First-principles data

DFT (PBE) predicts that Li7SbS2 in No. 71 has a volume of 16.8 Å³/atom.
r²SCAN+U predicts that Cr5Ba6SiO16 in No. 31 has an energy of formation of -2.79 eV/atom.
DD-RSH-CAM with spin-orbit coupling gives InTlBr2 in No. 166 a calculated band gap of 2.40 eV.
r2SCAN meta-GGA predicts that Be3Pt in No. 139 has an energy of formation of -0.51 eV/atom.
r²SCAN+U predicts that LiMnCl4 in Fdd2 has a volume of 21.7 Å³/atom.
r2SCAN meta-GGA predicts that CuNa2O3 in No. 2 (NM calculation) has an energy of formation of -1.14 eV/atom.
r2SCAN meta-GGA predicts that SnPb3Zr5 in No. 193 has an energy of formation of -0.46 eV/atom.
r²SCAN+U predicts that TiGdNaO4 in No. 62 has an energy of formation of -3.23 eV/atom.
r2SCAN meta-GGA predicts that Be3CH2 in No. 189 has a density of 1.60 g/cm³, an energy above competing phases of 250 meV/atom and a cohesive energy of 3.89 eV/atom.
r²SCAN+U gives FeAgNaF6 in No. 5 a calculated least direct gap of 1.13 eV.
r2SCAN meta-GGA gives tetragonal V2MnO4 in No. 141 a largest atomic moment of 3.90 μB and a magnetisation of 0.15 T. Experiment gives V2MnO4 (Fd-3m) an ordered moment of 4.2 μB (for Mn, roughly, at 5 K, by neutron diffraction, on a powder). Experiment gives V2MnO4 (spinel, Fd-3m) a saturation moment per atom of 0.293 μB (4 K).
r²SCAN, with a core hole predicts that CrVO4-type aluminum phosphate (element: O) has a mean O 1s binding energy with a core hole of 529.89 eV and a range of the O 1s binding energies over the sites of 0.77 eV.
DFT (PBE) gives rutile tungsten dioxide in No. 136 (NM calculation) a shear modulus of 152 GPa and a Young's modulus of 389 GPa.
HSE06 hybrid DFT predicts that Li2Mo3Se4 in R-3 has a calculated least direct gap of 2.10 eV.
DFT (PBE) gives Ga2Mg3Sc3Li in No. 189 a volume of 20.4 Å³/atom.
r2SCAN meta-GGA gives Sr2LaSbO6 in P21/c a net moment of 0.00 μB/atom.